Within r2SCAN+rVV10, NaCuS [No. 63] is found to have an E_f of -0.73 eV per atom.
Within r2SCAN, CaHgPb [No. 186] is found to have an E_f of -0.52 eV per atom.
TaN2 [I4/mcm] was studied in r2SCAN, where its E_f equals -0.52 eV per atom.
NbSBr [I-4m2] was studied in r2SCAN+rVV10, where its E_f equals -1.25 eV per atom.
Within r2SCAN, La3RhAu5 [No. 38] is found to have an E_f of -0.83 eV per atom.
LuPtSi2 [Immm] was studied in PBE, where its E_f equals -0.91 eV per atom.
Within r2SCAN, Cs2NiIrO6 [No. 164] is found to have an E_f of -1.16 eV per atom.
Within PBE, Cu2B2SeS3 [Pmn21] is found to have an E_f of -0.23 eV per atom.
NaLi(BH4)2 [No. 156] was studied in HSE06, where its E_f equals -0.33 eV per atom.
Zr3Al2 [No. 136] was studied in r2SCAN, where its E_f equals -0.44 eV per atom. In experiments on it, the formation enthalpy is -245 kJ/mol, or -0.5079 eV/atom (tetragonal Al2Zr3 type (tP20), 298 K, solution calorimetry in liquid Al).
Within HSEsol, NaAgTe [No. 216] is found to have an E_f of -0.58 eV per atom.
Within r2SCAN+U, cobalt metagermanate [No. 65] is found to have an E_f of -1.56 eV per atom.